Computed values

| Compound | Symmetry | Case | Theory | Result | expt. |
|---|---|---|---|---|---|
| Al₃N₂P | No. 156 | - | r²SCAN | compression modulus 138 GPa | - |
| α-elemental tin | - | uniaxial [111] strain of -1% | GFN1-xTB (tight binding) | lowest zone-center optical phonon frequency (negative if imaginary) 215.0 cm-1 | - |
| gallium(III) antimonide (GaSb) | - | under biaxial strain of -2.4% in the (001) plane | PBEsol | GH 31.06 GPa; E_VRH 79.21 GPa; E(ε) − E(0) 9.396 meV atom⁻¹; mean biaxial stress (tension positive) -2.212 GPa; νH 0.275; polycrystalline longitudinal elastic wave velocity vl 4.180 km/s | unstrained GaSb (F-43m): shear modulus 34.2 GPa (isotropic average of measured elastic constants), longitudinal speed of sound 4.3 km/s; unstrained GaSb (cubic, F-43m): Young's modulus 76 GPa (298 K); unstrained GaSb (zincblende, F-43m): Poisson's ratio 0.31 |
| cristobalite-type boron arsenate | - | - | PBEsol | electron effective mass 0.69 mₑ | - |
| LaPb3Te4 | Pm-3m | - | LDA | atomic volume 32.8 Å3/atom | - |
| gamma-molybdenum monocarbide | - | under an applied pressure of 2.5 GPa | PBEsol | a 2.886 angstrom; unit-cell parameter c 2.802 angstrom; density 8.867 g/cc; average nearest-neighbor distance 2.177 angstrom; shortest Mo–X distance (X in the first shell) 2.177 angstrom; maximum first-shell bond length around molybdenum 2.177 angstrom | MoC (WC type, P-6m2) at ambient pressure: density 8.774 g/cm³ (298 K, theoretical, from lattice constants); MoC (γ, hexagonal, P-6m2) at ambient pressure: a = 2.9 Å |
| WVN₂ | No. 187 | - | PBEsol | θD^el 718.4 K | - |
| wurtzite BP | P63mc | +3% uniaxial strain along [0001], other dimensions held | GW (G0W0@PBE) | theoretical Eg (direct) 3.468 eV | BP (F-43m): smallest direct gap 4.25 eV (film, photo- and electroreflectance) |